Computed values

formula	space group	case	theory	remark	calculated bandgap energy [eV]	observed
YLaRbKTe2S2	P2/m, no. 10	-	evGW@r2SCAN	-	3.40	-
LiScO2	I41/amd	on the lattice of LiAlO2	BLYP	-	3.73	-
Ga5InB2Sb8	R3m, no. 160	uniaxial strain ∥ [11-20]: -2%	DFT (r2SCAN)	-	0.00	-
beryllia (BeO)	P63/m, no. 176	at 4.5 GPa	DD-r2SCANH	-	10.40	BeO (adamantine) at ambient pressure: band gap 10.5 eV (300 K)
As2SSe2	C2/m, no. 12	-	rVV10	-	0.55	As2SSe2 (amorphous): optical gap 1.62 eV (298 K, photon energy where absorption coefficient is about 8 cm-1, optical transmission)
tetragonal AGS	-	-	hybrid DFT (HSE06)	doubtful: two programs disagree under PBEsol	2.23	band gap 2.62 eV (298 K)
AlSn2MgSr	I-4m2, no. 119	-	PBEsol+D3(BJ)	-	0.00	-
AuAg3Ca4As4	Imm2, no. 44	cell parameters taken from Ca4Ag3AuP4	DFT (r2SCAN)	-	0.00	-
beta1-AlCu3	-	-	DFT (LDA)	-	0.00	-
GaSrBaGe	Amm2, no. 38	-	HSE12s	-	0.00	-
SrMg2Zr2O7	Imm2	-	PBEsol+U	-	3.17	-
IrNbTi2	Ama2, no. 40	-	DFT-PBEsol	-	0.00	-
Zr3Se2S	R32, no. 155	-	hybrid DFT (HSE06)	-	0.00	-
TiPbS2Se2	P3m1, no. 156	-	r2SCAN+rVV10	-	0.00	-
Bi2Mn2BaO	P4/mmm, no. 123	-	AM05	-	0.00	-
half-Heusler PtMgSb	F-43m, no. 216	-	MN12-SX	-	0.00	-
NiSi	P213	on the lattice of NiGe	hybrid DFT (HSE06)	-	0.00	unstrained NiSi (Pnma): band gap 0 eV (metallic, no gap)
HgTi2I2Br2	C2/m, no. 12	-	HSEsol	-	0.47	-
dicobalt silicide (Co2Si)	P-62m, no. 189	cell parameters taken from Pd2Si	PBEsol+DMFT	-	0.00	unstrained Co2Si (Pnma): band gap 0 eV (metallic, no gap)
BaSiP2O8	C2/m	-3% uniaxial strain along [010], other dimensions held	rSCAN	-	6.21	-
Al2PSb	P3m1	+3% uniaxial strain along [11-20], other dimensions held	revPBE0	-	1.42	-
AlSb	F-43m	+2% uniaxial strain along [110]	PBEsol+D3(BJ)	-	0.98	unstrained AlSb (F-43m): band gap 1.58 eV (indirect)
ZnMgO2	P4/nmm, no. 129	(4+4) SL	DSH	-	4.68	ZnMgO2 (alloy, P63mc): band gap 4.5 eV (film)
Ga2Pd2ScBa	P-3m1, no. 164	-	WC	-	0.00	-
Ti2N2O	I4/mmm	on the lattice of Zr2N2O	HSE12s	-	2.03	-
RhCoScSi2	I-4m2, no. 119	-	DFT (r2SCAN)	-	0.00	-
Sr2AgGa	P4/mmm	-	hybrid DFT (HSE06)	-	0.00	-
VSeTe	C2/m, no. 12	-	hybrid DFT (HSE06)	-	0.00	-
tetragonal lead titanium oxide	-	uniaxial strain ∥ [100]: +1%	GW (G₀W₀@PBEsol)	-	3.74	-
PtCoO2	R-3m	-1.2% biaxial strain in the (0001) plane	vdW-DF-cx	-	0.00	unstrained PtCoO2 (delafossite 3R, R-3m): band gap 0 eV (metallic, no gap)
LuRbS2	P63/mmc, no. 194	cell parameters taken from RbScS2	SCAN	-	2.43	LuRbS2 (R-3m): band gap 4.0 eV (doped, band edge in photoluminescence excitation)
AuZn	P4/nmm	-	hybrid DFT (HSE06)	-	0.00	AuZn (CsCl type, Pm-3m): band gap 0 eV (a metal, no gap)